We ran Boltzmann equation in r2SCAN on Mg7Ge2Bi2 in P-4m2 (temperature: 300) and found that its mean lattice thermal conductivity in r2SCAN at 300 K is 1.26 W/(m K), its lattice thermal conductivity in its worst direction at 300 K by the Boltzmann equation in r2SCAN is 0.96 W/(m K), its ratio of the best direction's lattice thermal conductivity to the worst's at 300 K by the Boltzmann equation in r2SCAN is 1.46, its mean width of the phonons, as a share of their frequency, at 300 K by the Boltzmann equation in r2SCAN is 2.44 % and its share of the lattice thermal conductivity that is tunnelling between modes at 300 K by the Boltzmann equation in r2SCAN is 23.13 %.

We ran Boltzmann equation in r2SCAN on LiMgAlF6 in P42nm (temperature: 300) and found that its mean lattice thermal conductivity in r2SCAN at 300 K is 7.1 W/(m K), its lattice thermal conductivity in its worst direction at 300 K by the Boltzmann equation in r2SCAN is 6.82 W/(m K), its ratio of the best direction's lattice thermal conductivity to the worst's at 300 K by the Boltzmann equation in r2SCAN is 1.06, its mean width of the phonons, as a share of their frequency, at 300 K by the Boltzmann equation in r2SCAN is 2.30 % and its share of the lattice thermal conductivity that is tunnelling between modes at 300 K by the Boltzmann equation in r2SCAN is 11.00 %.

We ran Boltzmann equation in r2SCAN on ZnGa2SnP4 in I-42m (temperature: 300) and found that its mean lattice thermal conductivity in r2SCAN at 300 K is 49.9 W/(m K), its lattice thermal conductivity in its worst direction at 300 K by the Boltzmann equation in r2SCAN is 48.27 W/(m K), its ratio of the best direction's lattice thermal conductivity to the worst's at 300 K by the Boltzmann equation in r2SCAN is 1.05, its mean width of the phonons, as a share of their frequency, at 300 K by the Boltzmann equation in r2SCAN is 0.42 % and its share of the lattice thermal conductivity that is tunnelling between modes at 300 K by the Boltzmann equation in r2SCAN is 0.15 %.

When Zn2PtO4 in Imma (temperature: 300) is calculated with Boltzmann equation in r2SCAN, the mean lattice thermal conductivity in r2SCAN at 300 K is 20.3 W/(m K), the lattice thermal conductivity in its worst direction at 300 K by the Boltzmann equation in r2SCAN is 15.22 W/(m K), the ratio of the best direction's lattice thermal conductivity to the worst's at 300 K by the Boltzmann equation in r2SCAN is 1.84, the mean width of the phonons, as a share of their frequency, at 300 K by the Boltzmann equation in r2SCAN is 1.46 % and the share of the lattice thermal conductivity that is tunnelling between modes at 300 K by the Boltzmann equation in r2SCAN is 1.59 %.

When HfSnO4 in Cmmm (temperature: 300) is calculated with Boltzmann equation in r2SCAN, the mean lattice thermal conductivity in r2SCAN at 300 K is 32.9 W/(m K), the lattice thermal conductivity in its worst direction at 300 K by the Boltzmann equation in r2SCAN is 25.29 W/(m K), the ratio of the best direction's lattice thermal conductivity to the worst's at 300 K by the Boltzmann equation in r2SCAN is 1.84, the mean width of the phonons, as a share of their frequency, at 300 K by the Boltzmann equation in r2SCAN is 1.04 % and the share of the lattice thermal conductivity that is tunnelling between modes at 300 K by the Boltzmann equation in r2SCAN is 0.95 %.

Measurements on HfSiO4 (I41/amd) find a thermal conductivity of 13.3 W/(m K) (polycrystal, 97.6% dense, 303 K, laser flash and hot disk). When zircon-type hafnium(IV) silicate (temperature: 300) is calculated with Boltzmann equation in r2SCAN, the mean lattice thermal conductivity in r2SCAN at 300 K is 19.7 W/(m K), the lattice thermal conductivity in its worst direction at 300 K by the Boltzmann equation in r2SCAN is 18.76 W/(m K), the ratio of the best direction's lattice thermal conductivity to the worst's at 300 K by the Boltzmann equation in r2SCAN is 1.15, the mean width of the phonons, as a share of their frequency, at 300 K by the Boltzmann equation in r2SCAN is 1.00 % and the share of the lattice thermal conductivity that is tunnelling between modes at 300 K by the Boltzmann equation in r2SCAN is 1.67 %.

When MgAl2SiAs4 in I-42m (temperature: 300) is calculated with Boltzmann equation in r2SCAN, the mean lattice thermal conductivity in r2SCAN at 300 K is 36.8 W/(m K), the lattice thermal conductivity in its worst direction at 300 K by the Boltzmann equation in r2SCAN is 36.62 W/(m K), the ratio of the best direction's lattice thermal conductivity to the worst's at 300 K by the Boltzmann equation in r2SCAN is 1.02, the mean width of the phonons, as a share of their frequency, at 300 K by the Boltzmann equation in r2SCAN is 0.42 % and the share of the lattice thermal conductivity that is tunnelling between modes at 300 K by the Boltzmann equation in r2SCAN is 0.21 %.

We ran Boltzmann equation in r2SCAN on Mg2AlSbN4 in Pmn21 (temperature: 300) and found that its mean lattice thermal conductivity in r2SCAN at 300 K is 56.3 W/(m K), its lattice thermal conductivity in its worst direction at 300 K by the Boltzmann equation in r2SCAN is 47.14 W/(m K), its ratio of the best direction's lattice thermal conductivity to the worst's at 300 K by the Boltzmann equation in r2SCAN is 1.30, its mean width of the phonons, as a share of their frequency, at 300 K by the Boltzmann equation in r2SCAN is 0.36 % and its share of the lattice thermal conductivity that is tunnelling between modes at 300 K by the Boltzmann equation in r2SCAN is 0.32 %.

When Cs2SrSiS4 in P21/c (temperature: 300) is calculated with Boltzmann equation in r2SCAN, the mean lattice thermal conductivity in r2SCAN at 300 K is 0.46 W/(m K), the lattice thermal conductivity in its worst direction at 300 K by the Boltzmann equation in r2SCAN is 0.38 W/(m K), the ratio of the best direction's lattice thermal conductivity to the worst's at 300 K by the Boltzmann equation in r2SCAN is 1.45, the mean width of the phonons, as a share of their frequency, at 300 K by the Boltzmann equation in r2SCAN is 3.68 % and the share of the lattice thermal conductivity that is tunnelling between modes at 300 K by the Boltzmann equation in r2SCAN is 28.81 %.

When Al2Rh4O9 in P-3c1 (temperature: 300) is calculated with Boltzmann equation in r2SCAN, the mean lattice thermal conductivity in r2SCAN at 300 K is 31.5 W/(m K), the lattice thermal conductivity in its worst direction at 300 K by the Boltzmann equation in r2SCAN is 28.33 W/(m K), the ratio of the best direction's lattice thermal conductivity to the worst's at 300 K by the Boltzmann equation in r2SCAN is 1.17, the mean width of the phonons, as a share of their frequency, at 300 K by the Boltzmann equation in r2SCAN is 0.57 % and the share of the lattice thermal conductivity that is tunnelling between modes at 300 K by the Boltzmann equation in r2SCAN is 1.03 %.

As measured, BP (zincblende, F-43m) has a thermal conductivity of 4.6 W/(cm K). When BP (boron monophosphide) in P63mc (temperature: 300) is calculated with Boltzmann equation in r2SCAN, the mean lattice thermal conductivity in r2SCAN at 300 K is 359.5 W/(m K), the lattice thermal conductivity in its worst direction at 300 K by the Boltzmann equation in r2SCAN is 300.46 W/(m K), the ratio of the best direction's lattice thermal conductivity to the worst's at 300 K by the Boltzmann equation in r2SCAN is 1.29, the mean width of the phonons, as a share of their frequency, at 300 K by the Boltzmann equation in r2SCAN is 0.15 % and the share of the lattice thermal conductivity that is tunnelling between modes at 300 K by the Boltzmann equation in r2SCAN is 0.04 %.

We ran Boltzmann equation in r2SCAN on PtSnS in P213 (temperature: 300) and found that its mean lattice thermal conductivity in r2SCAN at 300 K is 12.5 W/(m K), its lattice thermal conductivity in its worst direction at 300 K by the Boltzmann equation in r2SCAN is 12.51 W/(m K), its ratio of the best direction's lattice thermal conductivity to the worst's at 300 K by the Boltzmann equation in r2SCAN is 1.00, its mean width of the phonons, as a share of their frequency, at 300 K by the Boltzmann equation in r2SCAN is 0.34 % and its share of the lattice thermal conductivity that is tunnelling between modes at 300 K by the Boltzmann equation in r2SCAN is 0.47 %.

We ran Boltzmann equation in r2SCAN on zinc-blende GeSi (temperature: 300) and found that its mean lattice thermal conductivity in r2SCAN at 300 K is 136.6 W/(m K), its lattice thermal conductivity in its worst direction at 300 K by the Boltzmann equation in r2SCAN is 136.61 W/(m K), its ratio of the best direction's lattice thermal conductivity to the worst's at 300 K by the Boltzmann equation in r2SCAN is 1.00, its mean width of the phonons, as a share of their frequency, at 300 K by the Boltzmann equation in r2SCAN is 0.16 % and its share of the lattice thermal conductivity that is tunnelling between modes at 300 K by the Boltzmann equation in r2SCAN is 0.23 %.

We ran Boltzmann equation in r2SCAN on PdPt2S3 in P42/mmc (temperature: 300) and found that its mean lattice thermal conductivity in r2SCAN at 300 K is 41.3 W/(m K), its lattice thermal conductivity in its worst direction at 300 K by the Boltzmann equation in r2SCAN is 24.72 W/(m K), its ratio of the best direction's lattice thermal conductivity to the worst's at 300 K by the Boltzmann equation in r2SCAN is 2.01, its mean width of the phonons, as a share of their frequency, at 300 K by the Boltzmann equation in r2SCAN is 0.30 % and its share of the lattice thermal conductivity that is tunnelling between modes at 300 K by the Boltzmann equation in r2SCAN is 0.00 %.

When LaCu2BS4 in P3121 (temperature: 300) is calculated with Boltzmann equation in r2SCAN, the mean lattice thermal conductivity in r2SCAN at 300 K is 3.58 W/(m K), the lattice thermal conductivity in its worst direction at 300 K by the Boltzmann equation in r2SCAN is 3.30 W/(m K), the ratio of the best direction's lattice thermal conductivity to the worst's at 300 K by the Boltzmann equation in r2SCAN is 1.13, the mean width of the phonons, as a share of their frequency, in r2SCAN at 300 K is 2.7 % and the share of the lattice thermal conductivity that is tunnelling between modes at 300 K by the Boltzmann equation in r2SCAN is 6.62 %.

When GaAlF6 in R-3 (temperature: 300) is calculated with Boltzmann equation in r2SCAN, the mean lattice thermal conductivity in r2SCAN at 300 K is 12.4 W/(m K), the lattice thermal conductivity in its worst direction at 300 K by the Boltzmann equation in r2SCAN is 10.96 W/(m K), the ratio of the best direction's lattice thermal conductivity to the worst's at 300 K by the Boltzmann equation in r2SCAN is 1.40, the mean width of the phonons, as a share of their frequency, at 300 K by the Boltzmann equation in r2SCAN is 1.46 % and the share of the lattice thermal conductivity that is tunnelling between modes at 300 K by the Boltzmann equation in r2SCAN is 2.95 %.

We ran Boltzmann equation in r2SCAN on La3Sc2Al3O12 in Ia-3d (temperature: 300) and found that its mean lattice thermal conductivity in r2SCAN at 300 K is 7.2 W/(m K), its lattice thermal conductivity in its worst direction at 300 K by the Boltzmann equation in r2SCAN is 7.19 W/(m K), its ratio of the best direction's lattice thermal conductivity to the worst's at 300 K by the Boltzmann equation in r2SCAN is 1.00, its mean width of the phonons, as a share of their frequency, at 300 K by the Boltzmann equation in r2SCAN is 1.27 % and its share of the lattice thermal conductivity that is tunnelling between modes at 300 K by the Boltzmann equation in r2SCAN is 12.02 %.

We ran Boltzmann equation in r2SCAN on Sr2HgGe in Fm-3m (temperature: 300) and found that its mean lattice thermal conductivity in r2SCAN at 300 K is 0.94 W/(m K), its lattice thermal conductivity in its worst direction at 300 K by the Boltzmann equation in r2SCAN is 0.94 W/(m K), its ratio of the best direction's lattice thermal conductivity to the worst's at 300 K by the Boltzmann equation in r2SCAN is 1.00, its mean width of the phonons, as a share of their frequency, at 300 K by the Boltzmann equation in r2SCAN is 5.63 % and its share of the lattice thermal conductivity that is tunnelling between modes at 300 K by the Boltzmann equation in r2SCAN is 13.12 %.

We ran Boltzmann equation in r2SCAN on RuGaAl in Fdd2 (temperature: 300) and found that its mean lattice thermal conductivity in r2SCAN at 300 K is 11.2 W/(m K), its lattice thermal conductivity in its worst direction at 300 K by the Boltzmann equation in r2SCAN is 9.73 W/(m K), its ratio of the best direction's lattice thermal conductivity to the worst's at 300 K by the Boltzmann equation in r2SCAN is 1.35, its mean width of the phonons, as a share of their frequency, at 300 K by the Boltzmann equation in r2SCAN is 0.85 % and its share of the lattice thermal conductivity that is tunnelling between modes at 300 K by the Boltzmann equation in r2SCAN is 1.46 %.

We ran Boltzmann equation in r2SCAN on PtGeS in Pca21 (temperature: 300) and found that its mean lattice thermal conductivity in r2SCAN at 300 K is 22.7 W/(m K), its lattice thermal conductivity in its worst direction at 300 K by the Boltzmann equation in r2SCAN is 19.04 W/(m K), its ratio of the best direction's lattice thermal conductivity to the worst's at 300 K by the Boltzmann equation in r2SCAN is 1.36, its mean width of the phonons, as a share of their frequency, at 300 K by the Boltzmann equation in r2SCAN is 0.29 % and its share of the lattice thermal conductivity that is tunnelling between modes at 300 K by the Boltzmann equation in r2SCAN is 0.22 %.

Experimentally, In0.25Ga0.75N (alloy, P63mc) has a thermal conductivity of 2.8 W/(m K) (film, 608 nm, 295 K, time-domain thermoreflectance). When InGa3N4 in P-43m (temperature: 300) is calculated with Boltzmann equation in r2SCAN, the mean lattice thermal conductivity in r2SCAN at 300 K is 93.7 W/(m K), the lattice thermal conductivity in its worst direction at 300 K by the Boltzmann equation in r2SCAN is 93.72 W/(m K), the ratio of the best direction's lattice thermal conductivity to the worst's at 300 K by the Boltzmann equation in r2SCAN is 1.00, the mean width of the phonons, as a share of their frequency, at 300 K by the Boltzmann equation in r2SCAN is 0.20 % and the share of the lattice thermal conductivity that is tunnelling between modes at 300 K by the Boltzmann equation in r2SCAN is 0.00 %.

We ran Boltzmann equation in r2SCAN on Zn2TaN3 in Imm2 (temperature: 300) and found that its mean lattice thermal conductivity in r2SCAN at 300 K is 38.2 W/(m K), its lattice thermal conductivity in its worst direction at 300 K by the Boltzmann equation in r2SCAN is 31.15 W/(m K), its ratio of the best direction's lattice thermal conductivity to the worst's at 300 K by the Boltzmann equation in r2SCAN is 1.58, its mean width of the phonons, as a share of their frequency, at 300 K by the Boltzmann equation in r2SCAN is 0.58 % and its share of the lattice thermal conductivity that is tunnelling between modes at 300 K by the Boltzmann equation in r2SCAN is 0.32 %.

When Zr2CoCuSn2 in P-4m2 (temperature: 300) is calculated with Boltzmann equation in r2SCAN, the mean lattice thermal conductivity in r2SCAN at 300 K is 12.8 W/(m K), the lattice thermal conductivity in its worst direction at 300 K by the Boltzmann equation in r2SCAN is 11.12 W/(m K), the ratio of the best direction's lattice thermal conductivity to the worst's at 300 K by the Boltzmann equation in r2SCAN is 1.23, the mean width of the phonons, as a share of their frequency, at 300 K by the Boltzmann equation in r2SCAN is 0.62 % and the share of the lattice thermal conductivity that is tunnelling between modes at 300 K by the Boltzmann equation in r2SCAN is 0.96 %.

When Sr3MgSi2O8 (tristrontium magnesium disilicate) in C2/c (temperature: 300) is calculated with Boltzmann equation in r2SCAN, the mean lattice thermal conductivity in r2SCAN at 300 K is 1.97 W/(m K), the lattice thermal conductivity in its worst direction at 300 K by the Boltzmann equation in r2SCAN is 1.84 W/(m K), the ratio of the best direction's lattice thermal conductivity to the worst's at 300 K by the Boltzmann equation in r2SCAN is 1.16, the mean width of the phonons, as a share of their frequency, in r2SCAN at 300 K is 3.5 % and the share of the lattice thermal conductivity that is tunnelling between modes at 300 K by the Boltzmann equation in r2SCAN is 29.66 %.

We ran Boltzmann equation in r2SCAN on YTaRu2Os2Sn2 in P-4m2 (temperature: 300) and found that its mean lattice thermal conductivity in r2SCAN at 300 K is 9.7 W/(m K), its lattice thermal conductivity in its worst direction at 300 K by the Boltzmann equation in r2SCAN is 8.18 W/(m K), its ratio of the best direction's lattice thermal conductivity to the worst's at 300 K by the Boltzmann equation in r2SCAN is 1.28, its mean width of the phonons, as a share of their frequency, at 300 K by the Boltzmann equation in r2SCAN is 0.37 % and its share of the lattice thermal conductivity that is tunnelling between modes at 300 K by the Boltzmann equation in r2SCAN is 0.96 %.

We ran Boltzmann equation in r2SCAN on Mg5Ga6O14 in Pmma (temperature: 300) and found that its mean lattice thermal conductivity in r2SCAN at 300 K is 14.0 W/(m K), its mean width of the phonons, as a share of their frequency, at 300 K by the Boltzmann equation in r2SCAN is 1.14 % and its share of the lattice thermal conductivity that is tunnelling between modes at 300 K by the Boltzmann equation in r2SCAN is 5.39 %.

When BaLaAlGeO6 in F-43m (temperature: 300) is calculated with Boltzmann equation in r2SCAN, the mean lattice thermal conductivity in r2SCAN at 300 K is 3.5 W/(m K), the lattice thermal conductivity in its worst direction at 300 K by the Boltzmann equation in r2SCAN is 3.53 W/(m K), the ratio of the best direction's lattice thermal conductivity to the worst's at 300 K by the Boltzmann equation in r2SCAN is 1.00, the mean width of the phonons, as a share of their frequency, at 300 K by the Boltzmann equation in r2SCAN is 3.93 % and the share of the lattice thermal conductivity that is tunnelling between modes at 300 K by the Boltzmann equation in r2SCAN is 14.78 %.

When Ba2Ge in Fm-3m (temperature: 300) is calculated with Boltzmann equation in r2SCAN, the mean lattice thermal conductivity in r2SCAN at 300 K is 2.23 W/(m K), the lattice thermal conductivity in its worst direction at 300 K by the Boltzmann equation in r2SCAN is 2.23 W/(m K), the ratio of the best direction's lattice thermal conductivity to the worst's at 300 K by the Boltzmann equation in r2SCAN is 1.00, the mean width of the phonons, as a share of their frequency, at 300 K by the Boltzmann equation in r2SCAN is 4.37 % and the share of the lattice thermal conductivity that is tunnelling between modes at 300 K by the Boltzmann equation in r2SCAN is 4.15 %.

We ran Boltzmann equation in r2SCAN on ZrSn2O6 in P42/mnm (temperature: 300) and found that its mean lattice thermal conductivity in r2SCAN at 300 K is 25.1 W/(m K), its lattice thermal conductivity in its worst direction at 300 K by the Boltzmann equation in r2SCAN is 22.77 W/(m K), its ratio of the best direction's lattice thermal conductivity to the worst's at 300 K by the Boltzmann equation in r2SCAN is 1.30, its mean width of the phonons, as a share of their frequency, at 300 K by the Boltzmann equation in r2SCAN is 1.14 % and its share of the lattice thermal conductivity that is tunnelling between modes at 300 K by the Boltzmann equation in r2SCAN is 2.15 %.

We ran Boltzmann equation in r2SCAN on BaLa4Si3O13 in P63 (temperature: 300) and found that its mean lattice thermal conductivity in r2SCAN at 300 K is 1.32 W/(m K), its lattice thermal conductivity in its worst direction at 300 K by the Boltzmann equation in r2SCAN is 1.29 W/(m K), its ratio of the best direction's lattice thermal conductivity to the worst's at 300 K by the Boltzmann equation in r2SCAN is 1.04, its mean width of the phonons, as a share of their frequency, in r2SCAN at 300 K is 3.7 % and its share of the lattice thermal conductivity that is tunnelling between modes at 300 K by the Boltzmann equation in r2SCAN is 36.76 %.

When B4 magnesium monosulfide (temperature: 300) is calculated with Boltzmann equation in r2SCAN, the mean lattice thermal conductivity in r2SCAN at 300 K is 40.6 W/(m K), the lattice thermal conductivity in its worst direction at 300 K by the Boltzmann equation in r2SCAN is 39.85 W/(m K), the ratio of the best direction's lattice thermal conductivity to the worst's at 300 K by the Boltzmann equation in r2SCAN is 1.06, the mean width of the phonons, as a share of their frequency, at 300 K by the Boltzmann equation in r2SCAN is 0.63 % and the share of the lattice thermal conductivity that is tunnelling between modes at 300 K by the Boltzmann equation in r2SCAN is 0.18 %.

When ZnFeS2 in P-4m2 (temperature: 300) is calculated with Boltzmann equation in r2SCAN (remark: without scattering by spins), the mean lattice thermal conductivity in r2SCAN at 300 K is 28.1 W/(m K), the lattice thermal conductivity in its worst direction at 300 K by the Boltzmann equation in r2SCAN is 27.62 W/(m K) and the ratio of the best direction's lattice thermal conductivity to the worst's at 300 K by the Boltzmann equation in r2SCAN is 1.06.